crystal & symmetry & case & measured & functional & remark & result \\
\hline
TaWMo & I4mm, #107 & - & - & r2SCAN+SOC & - & volume 16.4 Å³ per atom \\
Cu2AsSe2S & Cmc21 & (010) surface, 3.7 Å film & - & r2SCAN+rVV10 & doubtful: it includes the strain energy of another functional's geometry & surface energy 0.26 J/m² \\
4H-SnS$_2$ & - & - & band gap = 2.22 eV (4-layer polytype, optical absorption) & evGW0@r2SCAN & - & theoretical widest gap near the Fermi level 2.368 eV; theoretical gap between filled and empty levels 2.368 eV \\
Tl2HgSnTe4 & I-42m & (100) surface plane, film thickness 12.6 Å & - & DFT-PBEsol & - & theoretical band gap 0.34 eV \\
Pb2SnSTeSe & Cmcm & - & - & MACE-MPA-0 (machine-learned potential) & doubtful: the cell and its end members may not have kept one structure & energy of mixing from Pb2SnSSe2 and Pb2SnSTe2 in the I4/mmm structure 13.57 meV/atom \\
Ti$_2$InN MAX phase & - & Nb$_\text{In}$, 1 out of 8 & - & hybrid DFT (HSE06) & - & density of states within about 0.4 eV of the Fermi level 0.383 states/eV per atom \\
TiMnRuAl & F-43m & Zn substituting for Mn, 1 in 8 & - & DFT-PBEsol & - & density of states within about 0.4 eV of the Fermi level 0.770 states/eV per atom; spin polarisation near the Fermi level -65.34 %; net spin moment of the cell 11.9 μB; largest spin moment on one atom 2.504 μB \\
W3MoS8 & Pm & sheet, 2 layers & - & TM & doubtful & electron affinity 4.08 eV \\